{"formula": "InBiS₂ (indium bismuth sulfide)", "sg": "C2/m, monoclinic", "case": "under 4 GPa pressure", "xc": "HSE06", "calculated band gap Eg [eV]": 0.00}
{"formula": "InGaTe₂ (indium gallium telluride)", "sg": "P3m1, trigonal", "case": "(0001) in-plane biaxial strain of -1.2%", "xc": "HSEsol", "calculated band gap Eg [eV]": 1.00}
{"formula": "BP", "sg": "Fm-3m", "xc": "rSCAN", "calculated band gap Eg [eV]": 0.00, "lab value": "BP (zinc blende, F-43m): band gap 2.02 eV (single crystal, 298 K, indirect, photo-emf at Au contact)"}
{"formula": "In₂Al₂PAs₃", "sg": "P4̄m2, tetragonal", "case": "(110) in-plane biaxial strain of +2%", "xc": "PBEsol", "calculated band gap Eg [eV]": 0.60}
{"formula": "BaSn₂F₆ (barium tin fluoride)", "sg": "Immm, orthorhombic", "xc": "PBEsol", "calculated band gap Eg [eV]": 3.38}
{"formula": "ScBiV2O8", "sg": "I-4m2", "xc": "LDA", "calculated band gap Eg [eV]": 2.03}
{"formula": "Mo-Ru-Al compound Mo₂RuAl", "sg": "P4mm, tetragonal", "case": "with the lattice vectors of Mo₂RuCu", "xc": "LDA", "calculated band gap Eg [eV]": 0.00}
{"formula": "chalcopyrite ZnGeP₂", "xc": "vdW-DF2", "calculated band gap Eg [eV]": 0.45, "lab value": "band gap 2.2 eV (chalcopyrite, 0 K, direct)"}
{"formula": "InB₅P₆", "sg": "R3, rhombohedral", "xc": "SCAN", "calculated band gap Eg [eV]": 1.32}
{"formula": "orthorhombic PdSi", "case": "(100) in-plane biaxial strain of -1.2%", "xc": "LAK", "calculated band gap Eg [eV]": 0.00, "lab value": "unstrained PdSi (B31, Pnma): band gap 0 eV (a metal, no gap)"}
{"formula": "Cd₂Hg₃S₅ (cadmium mercury sulfide)", "sg": "R3m, rhombohedral", "xc": "HSE06", "calculated band gap Eg [eV]": 0.91}
{"formula": "CsN₃ (cesium nitride)", "sg": "R3̄m, rhombohedral", "xc": "SCAN0", "calculated band gap Eg [eV]": 5.86}
{"formula": "WC-type NbN", "sg": "P-6m2", "case": "+3.6% shear strain between [11-20] and [0001]", "xc": "optB88-vdW", "calculated band gap Eg [eV]": 0.00, "lab value": "unstrained NbN (phase not stated): band gap 0 eV (a metal, no gap)"}
{"formula": "Nb2B", "sg": "R-3m", "case": "on the lattice of Zr2B", "xc": "PBEsol", "calculated band gap Eg [eV]": 0.00}
{"formula": "Y₃Au₂Si (yttrium gold silicide)", "sg": "P4/mmm, tetragonal", "case": "with the lattice vectors of Y₃Au₂Ga", "xc": "HSE03", "calculated band gap Eg [eV]": 0.00}
{"formula": "KTlCu₂Br₂Cl₂", "sg": "C2, monoclinic", "xc": "DD-RSH-CAM", "calculated band gap Eg [eV]": 5.51}
{"formula": "Ru2Pt", "sg": "R32", "xc": "r2SCAN+D3(BJ)+SOC", "calculated band gap Eg [eV]": 0.00}
{"formula": "cubic Mg₂Si", "case": "(111) in-plane biaxial strain of -1%", "xc": "r2SCAN", "calculated band gap Eg [eV]": 0.38, "lab value": "unstrained Mg2Si (antifluorite, Fm-3m): band gap 0.77 eV (0 K)"}
{"formula": "In₃Al₂P₅ (indium aluminum phosphide)", "sg": "I4̄m2, tetragonal", "case": "+2% equibiaxial strain in (001), other strain components zero", "xc": "TASK", "calculated band gap Eg [eV]": 2.18, "lab value": "In3Al2P5 (alloy, P63mc): band gap 2.23 eV (nanostructure, 300 K, photoluminescence)"}
{"formula": "BaYSe₂F", "sg": "P4/mmm, tetragonal", "xc": "rev-vdW-DF2", "calculated band gap Eg [eV]": 1.46}
{"formula": "fluorite-type BaBr2", "sg": "Fm-3m", "xc": "HSE06", "calculated band gap Eg [eV]": 5.73}
{"formula": "MoTaCN", "sg": "P31m, trigonal", "xc": "HSEsol", "calculated band gap Eg [eV]": 0.00}
{"formula": "Hf₃Si (hafnium silicide)", "sg": "Pm3̄m, cubic", "xc": "HSE06", "calculated band gap Eg [eV]": 0.00}
{"formula": "MoSiB4", "sg": "P6/mmm", "xc": "r2SCAN", "calculated band gap Eg [eV]": 0.00}